ordered Sc₀.₇₅In₀.₂₅N (space group #221) | r²SCAN | volume per atom 12 A^3/atom
In₄GaPSb₄ (space group #160) | PBEsol | volume per atom 31 A^3/atom
V3CN2 (space group Amm2) | LDA | volume per atom 9 A^3/atom
α′-CoFe | LDA | volume per atom 11 A^3/atom; vs observed: volume = 11.66 Å³/atom (diffraction)
SnGe₄Si (space group #44), P = 1.5 GPa | rMS-RPBEl | volume per atom 24 A^3/atom
CdZnSn₂As₄ (space group #82) | r²SCAN | volume per atom 27 A^3/atom
K₂MgZrS₄ (space group #10) | HSE06 | volume per atom 23 A^3/atom
TiTa₃ (space group #123) | r²SCAN | volume per atom 18 A^3/atom
V₂RhC (space group #160) | PET-OMAD-S (machine-learned potential) | volume per atom 11 A^3/atom
HfTiZnIn (space group P4mm), -1.2% biaxial strain in the (001) plane | PET-OMAD-S (machine-learned potential) | volume per atom 18 A^3/atom
ZrSi2 (space group Cmcm), -3% uniaxial strain along [100] | HSE06 | volume per atom 16 A^3/atom; vs observed: unstrained ZrSi2 (Cmcm): volume = 16.71 Å³/atom (diffraction)
ScMoV₄ (space group #216) | HSE06 | volume per atom 15 A^3/atom
Zr4PdPtSi4 (space group C2/m) | HSE06 | volume per atom 17 A^3/atom
WMoCo2 (space group Cmmm) | LAK | volume per atom 13 A^3/atom
TaAs (space group #187) | HSE06 | volume per atom 17 A^3/atom
CsRbAuAs (space group #40) | PBEsol | volume per atom 34 A^3/atom
RbGaAsH (space group #156) | optPBE-vdW | volume per atom 24 A^3/atom
Ca3SeSi3 (space group Cmmm) | SevenNet-l3i5 (machine-learned potential) | volume per atom 31 A^3/atom
In₂GaBSb₂As₂ (space group #25) | r²SCAN | volume per atom 26 A^3/atom
ScInSSe (space group #160) | SCAN+rVV10 | volume per atom 24 A^3/atom
Sr2CaS3 (space group P-3m1) | PBEsol | volume per atom 25 A^3/atom
AsPO2F6 (space group P-1), at 8 GPa | rVV10 | volume per atom 11 A^3/atom
tetragonal BaMoO₄, (001) plane strained biaxially by +1.5% | vdW-DF3-opt1 | volume per atom 17 A^3/atom; vs observed: unstrained BaMoO4 (I41/a): volume = 16.67 Å³/atom (298 K, diffraction)
Zn₂CdGe₃As₆ (space group #5) | optB88-vdW | volume per atom 25 A^3/atom